{"compound": "Ru2AlGa", "space_group": "P4/mmm", "method": "PET-OMat-S (machine-learned potential)", "lowest q = 0 optical phonon frequency ν_opt (minus sign if imaginary) [1/cm]": 71.61}
{"compound": "Zr3CuZn2", "space_group": "P4/mmm", "method": "r2SCAN", "basal-plane ρλ [10⁻¹⁶ Ω m²]": 13.63, "ρλ along the c-axis [10⁻¹⁶ Ω m²]": 16.43, "isotropic Poisson ratio (VRH)": 0.377, "longitudinal wave velocity of the polycrystalline aggregate [km s⁻¹]": 4.681, "S-wave velocity of the polycrystalline material [km s⁻¹]": 2.077, "θ_D from the mean sound velocity [K]": 266.4}
{"compound": "RbAlSi", "space_group": "P-6m2", "system": "in the CsAlSi lattice", "method": "GAM", "lowest q = 0 optical phonon frequency ν_opt (minus sign if imaginary) [1/cm]": 59.73}
{"compound": "Hf2PtAl3", "space_group": "Cmmm", "system": "in the Ti2PtAl3 lattice", "method": "HSE06", "DOS near E_F (about ±0.2 eV) [states/eV per atom]": 0.395}
{"compound": "CsK2Ag2H5", "space_group": "C2/m", "system": "in the CsK2Na2H5 lattice", "method": "PBEsol", "mean NN distance [angstrom]": 2.086, "average Ag-site bond length (5 nearest neighbors) [angstrom]": 2.153}
{"compound": "TaCuNi", "space_group": "P63/mmc", "method": "PBEsol", "DOS near E_F (about ±0.2 eV) [states/eV per atom]": 0.730, "isotropically averaged Drude plasma energy [eV]": 4.982, "in-plane Drude plasma frequency [eV]": 4.008, "ħω_p,c [eV]": 6.506, "(ρλ)_avg over directions [10⁻¹⁶ Ω m²]": 8.650, "basal-plane ρλ [10⁻¹⁶ Ω m²]": 11.36}
{"compound": "In4Bi", "space_group": "P-3m1", "system": "+0.8% axial strain in the [1-100] direction", "method": "PBEsol", "remark": "without LO-TO splitting", "highest phonon wavenumber at q = 0 (without LO–TO splitting) [1/cm]": 117}
{"compound": "cubic BAs", "space_group": "F-43m", "system": "-3% uniaxial strain along [001]", "method": "PBEsol+D3", "atomic volume [Å³ per atom]": 13, "measured": "unstrained BAs (F-43m): volume 13.63 Å³/atom (diffraction)"}
{"compound": "AgSn2", "space_group": "R-3m", "method": "PBEsol", "ρ [g/cm3]": 7.707, "mean NN distance [angstrom]": 2.873, "unit-cell edge length a [angstrom]": 4.762, "cell parameter along the c axis [angstrom]": 11.36, "average Ag-site bond length (8 nearest neighbors) [angstrom]": 2.891}
{"compound": "HfSc3Ga4Sb4", "space_group": "I4mm", "system": "in the HfTi3Ga4Sb4 lattice", "method": "r2SCAN", "mean NN distance [angstrom]": 2.724, "average Sc-site bond length (9 nearest neighbors) [angstrom]": 2.886}
{"compound": "W3MoRu2", "space_group": "Cmmm", "system": "in the Nb3MoRu2 lattice", "method": "PET-OMAD-S (machine-learned potential)", "lowest q = 0 optical phonon frequency ν_opt (minus sign if imaginary) [1/cm]": -57.81}
{"compound": "GaAl3As3Bi", "space_group": "R3m", "method": "PBEsol", "theoretical E_g^dir [eV]": 0.195}
{"compound": "Al3BAs2P2", "space_group": "Fmm2", "method": "HSE06", "maximum zone-centre vibrational frequency of the computational cell [1/cm]": 632.0, "energy of mixing ΔE_mix (reference states: B2AsP and Al2AsP, both in space group P-4m2) [meV atom⁻¹]": 112.4}
{"compound": "BeCN2", "space_group": "I-4m2", "system": "+1% uniaxial strain along [001]", "method": "PBEsol", "lowest q = 0 optical phonon frequency ν_opt (minus sign if imaginary) [1/cm]": 356.5, "in-plane (⊥ c) lattice thermal conductivity at 300 K [W/(m·K)]": 66.41}
{"compound": "WMo2O8", "space_group": "P-3m1", "method": "BEEF-vdW", "DOS near E_F (about ±0.4 eV) [states/eV per atom]": 0.282}
{"compound": "YGa3Al2", "space_group": "P-3m1", "method": "PBEsol", "electrical resistivity at 300 K [uOhm cm]": 14}